With PBE, we obtain for Zr3Ti2Ga3 in P63/mcm a maximum local magnetic moment of 0.39 μ_B, a μ_0M_s of 0.00 T, an unsigned degree of spin polarisation at EF of 0.0 % and a FM stabilisation energy against the most favourable competing order of 0.0 meV per magnetic atom.
Calculations on ErNiO3 perovskite in P21/c with r2SCAN+U (remark: 4f moments left out) yield a maximum local magnetic moment of 1.48 μ_B, a μ_0M_s of 0.22 T and a FM stabilisation energy against the most favourable competing order of 27 meV per magnetic atom.
With r2SCAN, we obtain for WCrB2 in Amm2 a maximum local magnetic moment of 1.53 μ_B, a μ_0M_s of 0.00 T, an unsigned degree of spin polarisation at EF of 0.0 % and a FM stabilisation energy against the most favourable competing order of -65 meV per magnetic atom.
Calculations on U4W2Co9B4 in P6/mmm with r2SCAN yield a maximum local magnetic moment of 1.44 μ_B, a μ_0M_s of 0.15 T, an unsigned degree of spin polarisation at EF of 46 % and a FM stabilisation energy against the most favourable competing order of -8.6 meV per magnetic atom.
Calculations on MnInO3 in Pnma with r2SCAN+rVV10 yield a maximum local magnetic moment of 3.39 μ_B, a μ_0M_s of 0.88 T, an unsigned degree of spin polarisation at EF of 100 % and a FM stabilisation energy against the most favourable competing order of 60 meV per magnetic atom. When MnInO3 (hexagonal manganite, P63cm) is measured, the ordered moment is 3.25 μB (for Mn, 1.5 K, neutron powder diffraction).
Calculations on Cr2V3Se6 in C2/m with r2SCAN yield a maximum local magnetic moment of 2.89 μ_B, a μ_0M_s of 0.00 T and a FM stabilisation energy against the most favourable competing order of -59 meV per magnetic atom.
Calculations on BaOs2O6 in P-31m with r2SCAN yield a maximum local magnetic moment of 0.47 μ_B and a μ_0M_s of 0.17 T.
Calculations on CsCoFeO4 in P31c with r2SCAN yield a maximum local magnetic moment of 3.23 μ_B, a μ_0M_s of 0.00 T and a FM stabilisation energy against the most favourable competing order of -689 meV per magnetic atom.